When cubic MgSrCs$_2$Br$_6$ [Fm$\bar{3}$m, #225] is calculated with N12 (remark: doubtful: it includes the strain energy of another functional's geometry), the E$_{form}$ is -1.74 eV/atom.
We ran r²SCAN+D3(BJ) on a neutral Cl vacancy in Cs2KRhCl6 [Fm-3m] (40-atom cell) and found that its net spin magnetic moment per cell is 1 Bohr magnetons and its maximum site-projected spin moment is 0.723 Bohr magnetons.
We ran LDA on the (100) surface plane of tetragonal IrRuSrSi$_2$ [I$\bar{4}$m2, #119] (t$_{film}$ = 10.4 Å) and found that its WF is 4.21 eV.
When the (001) surface plane of orthorhombic LiKO [Cmce, #64] (t$_{film}$ = 6.4 Å) is calculated with GW (G0W0@PBE), the theoretical band-gap energy is 3.92 eV.
We ran PET-OMat-S (machine-learned potential) on the (001) surface plane of monoclinic AuNb$_4$ [C2/m, #12] (t$_{film}$ = 16.2 Å) and found that its specific surface energy is 1.96 J/m2.
When a gold dopant on a scandium site (AuSc) in hexagonal delafossite CuScO$_2$ (1 out of 8) is calculated with WC (remark: doubtful: the moment doesn't fit the electron count, so bands are partly filled on this k-mesh), the net spin magnetic moment per cell is 1.625 Bohr magnetons and the maximum site-projected spin moment is 0.593 Bohr magnetons.
When the (110) surface of Ti3MoPt [Cmcm] (8.5 Å film) is calculated with PBEsol, the near-Fermi-level density of states (DOS, window half-width ≈ 0.2 eV) is 0.960 states/eV per atom.
When rhombohedral Co$_2$Fe$_2$Mn$_3$ [R3m, #160] is calculated with PBEsol, the lattice parameter a is 2.419 Å, the c is 41.68 Å, the theoretical density is 9.300 g/cm^3, the average nearest-neighbour interatomic distance is 2.397 Å and the smallest interatomic separation is 2.377 Å.
When neutral antisite tungsten on the silicon sublattice (WSi) (site 1 of 5) in orthorhombic MoW$_3$GeSi$_7$ [Imm2, #44] (36-atom cell, μ$_i$ = μ$_i$(pure element)) is calculated with PBEsol, the E$_{form}$ is 3.98 eV.
When orthorhombic Bi$_2$Pd$_4$InSb [Imm2, #44] is calculated with r2SCAN, the E$_{form}$ is -0.39 eV/atom.
When the (100) surface of YInGaN3 [P21] (10.6 Å film) is calculated with HSEsol, the ionization energy is 6.40 eV.
We ran LDA on a platinum dopant on a palladium site (PtPd) in orthorhombic Sn$_3$PdSr$_2$ [Fmmm, #69] (1 out of 4) and found that its substitution energy E$_{sub}$ is -0.04 eV.
We ran HSE06 on a neutral O interstitial in CaSiF6 [R-3] (32-atom cell) and found that its theoretical largest gap near E$_F$ is 6.713 eV and its theoretical ε(lowest unoccupied) − ε(highest occupied) is 6.713 eV.
When the (110) surface plane of orthorhombic Ga$_2$Ag$_3$Sc$_2$ [Cmmm, #65] (t$_{film}$ = 12.0 Å) is calculated with HSE06 (remark: doubtful: the differences between the cells may be largely numerical noise or rounding), the WF is 3.81 eV.
We ran HSE06 on the (110) surface plane of tetragonal GaCu$_2$Ti$_3$ [P4/mmm, #123] (t$_{film}$ = 7.9 Å) and found that its WF is 3.96 eV.
We ran PBEsol on cubic BaTiO3 [Pm-3m] and found that its V/N is 12.5 Å3/atom. As measured, it has a volume of 13.61 Å³/atom (diffraction).
When the (100) surface plane of orthorhombic Cu$_2$Mg$_5$Ca [Immm, #71] (t$_{film}$ = 10.2 Å) is calculated with HSE06 (remark: doubtful: it includes the strain energy of another functional's geometry), the specific surface energy is 0.80 J/m2.
We ran r2SCAN on BaSrSH2 [C2/m] and found that its V/N is 23.5 Å3/atom.
When a neutral gold-site vacancy (VAu) (site 2 of 2) in rhombohedral Au$_2$PtBa$_6$P [R3, #146] (40-atom cell, μ$_i$ = μ$_i$(pure element)) is calculated with MACE-MPA-0 (machine-learned potential), the E$_{form}$ is 1.33 eV.
When Mg2In2La2PtLi [P1] is calculated with r²SCAN+rVV10, the near-Fermi-level density of states (DOS, window half-width ≈ 0.4 eV) is 0.558 states/eV per atom.
When a tin dopant on a nickel site (SnNi) in rhombohedral NiInO$_3$ [R3c, #161] (1 out of 8) is calculated with vdW-DF2 (remark: doubtful), the net spin magnetic moment per cell is 8 Bohr magnetons.
We ran r²SCAN+rVV10 on the (100) surface of Gd2S3-type Sc2O3 [Pnma] (11.2 Å film) and found that its theoretical band-gap energy is 3.10 eV. Experiment gives bulk Sc2O3 (bixbyite, Ia-3) a band gap of 6.3 eV.
We ran PBEsol on the (010) surface plane of orthorhombic Bi$_2$La$_3$Te [Immm, #71] (t$_{film}$ = 9.8 Å) (remark: doubtful) and found that its near-Fermi-level density of states (DOS, window half-width ≈ 0.2 eV) is 0.355 states/eV per atom.
When monoclinic BiAcKCsTe$_4$ [P2/m, #10] is calculated with revPBE0, the enthalpy of mixing ΔH$_{mix}$ from the P2/m end members K$_2$AcBiTe$_4$ and Cs$_2$AcBiTe$_4$ is 20.59 meV/atom.
We ran TM on a gallium dopant on a zinc site (GaZn) (site 4 of 5) in trigonal Zn$_5$Hg$_2$MgS$_8$ [P3m1, #156] (1 out of 15) (remark: doubtful: it includes the strain energy of another functional's geometry) and found that its substitution energy E$_{sub}$ is 1.04 eV.
We ran r2SCAN on Ta3NbW4 [I4mm] and found that its near-Fermi-level density of states (DOS, window half-width ≈ 0.4 eV) is 0.690 states/eV per atom and its enthalpy of mixing ΔH$_{mix}$ from the P4/nmm end members NbW and TaW is 0.348 meV/atom.
When a neutral Al vacancy in AgCd2AlSe4 [I-42m] (32-atom cell, from the pure elements) is calculated with HSE06 (remark: doubtful: it includes the strain energy of another functional's geometry), the E$_{form}$ is 6.33 eV.
We ran PBEsol on a neutral sulfur-site vacancy (VS) in monoclinic Ag$_2$RbPS$_2$Se$_2$ [C2, #5] (supercell size: 32 atoms) and found that its maximum change in position of a host atom is 0.768 Å.
When SrFeB [P4/nmm] is calculated with r2SCAN, the near-Fermi-level density of states (DOS, window half-width ≈ 0.4 eV) is 0.552 states/eV per atom, the spin polarization around the Fermi energy is -34.05 % and the maximum site-projected spin moment is 1.043 Bohr magnetons.
We ran vdW-DF3-opt2 on a scandium dopant on a molybdenum site (ScMo) (site 1 of 2) in δ-MoN [P6$_3$mc, #186] (1 out of 16) (remark: doubtful: it includes the strain energy of another functional's geometry) and found that its substitution energy E$_{sub}$ is -2.23 eV.
When the (100) surface of MnNi5 [Cmmm] (3.5 Å film) is calculated with vdW-DF2, the WF is 4.98 eV.
We ran r2SCAN on a scandium dopant on a tantalum site (ScTa) (12-fold site) in tetragonal Ta$_3$B$_2$ [P4/mbm, #127] (1 out of 18) and found that its near-Fermi-level density of states (DOS, window half-width ≈ 0.4 eV) is 0.321 states/eV per atom.